Simulation summary

Sn2Si3CGe4 (R3m) | PW91 | N(E) within ~0.2 eV of EF 0.094 states/eV per atom
NiAs-type IrSn (P63/mmc) | DFT (LDA) | N(E) within ~0.2 eV of EF 0.423 states/eV per atom | average electron speed at the Fermi level 7.054 10⁵ m/s
CoMnSb4 (P2/m) | DFT-PBEsol | N(E) within ~0.2 eV of EF 0.488 states/eV per atom | spin polarization near EF -36.15 % | maximum site-projected spin moment 2.079 μ_B
D022 Al3Ti | DFT-PBEsol | N(E) within ~0.2 eV of EF 0.436 states/eV per atom | average electron speed at the Fermi level 4.598 10⁵ m/s
ReSnS2Se2 (P3m1) | DFT-PBE | N(E) within ~0.2 eV of EF 0.482 states/eV per atom
Cu2CdSiO4 (P-3m1), on the lattice of Cu2ZnSiO4 | optB88-vdW | N(E) within ~0.2 eV of EF 0.336 states/eV per atom
Si4CSn3 (Pm), +2% strain applied along the [010] axis | DFT-r2SCAN | N(E) within ~0.2 eV of EF 0.147 states/eV per atom | strain energy Es 2.883 meV per atom | tension-positive uniaxial stress 1.834 GPa
Al2SrSi2 (P-3m1) | DFT-r2SCAN | N(E) within ~0.2 eV of EF 0.088 states/eV per atom | melting temperature 1298 K [experimental value: melting point 1293 K (thermal analysis)]